DFT results

tetragonal Ti6IrPd in I4/mmm by r2SCAN → resistivity at 300 K 79.6 μΩ cm
trigonal Hf2N2Se in P-3m1 by vdW-DF2 → formation energy -1.88 eV/atom
cubic NbRuAs in F-43m by LDA (remark: doubtful: the gap is so narrow that the bands may be inverted) → hole mass (harmonic mean over directions) 0.603 m_e
Mg2Zn3SSe4 in R3m by vdW-DF2 → electron effective mass 0.13 m_e
trigonal TaRuVN3 in P3 by PBEsol (remark: without LO-TO splitting) → highest zone-center phonon 672 cm-1
monoclinic GaSc3Se3Te3 in Pm by r2SCAN+rVV10 → mean distance from the Sc site to its 6 nearest neighbours 2.836 Å
tetragonal V8Rh in I4/mmm by HSEsol → volume 12.6 Å³/atom
trigonal aluminium arsenate in P3121, +1.5% biaxial strain parallel to (0001), zero out-of-plane strain by r2SCAN → computed band gap 4.97 eV
trigonal ZrTaNb in P3m1 by PBEsol → formation energy 0.08 eV/atom
beta-Bi2Pd by LAK → computed band gap 0.00 eV [measured: band gap 0 eV (a metal, no gap)]
trigonal SrBiPO6 in P312 by r2SCAN (remark: without LO-TO splitting) → highest zone-center phonon 717 cm-1
orthorhombic scandium vanadate in Cmcm by r2SCAN → density 3.379 g/cm³, mean distance to the nearest neighbour 1.772 Å, lattice constant a 5.696 Å, lattice constant b 8.438 Å, lattice constant c 6.539 Å, shortest distance from V to another atom 1.668 Å [measured: ScVO4 (I41/amd): density 3600 kg/m³, or 3.6 g/cm³]
orthorhombic NbCu in Cmcm by r2SCAN → volume 14.8 Å³/atom
hexagonal LaRh2Zn3 in P6/mmm by PBEsol → bulk modulus 123 GPa
MgCdZn2S4 in Amm2 by r2SCAN → computed band gap 2.46 eV
TiCuAl2 in P4/mmm by HSE06 → computed band gap 0.00 eV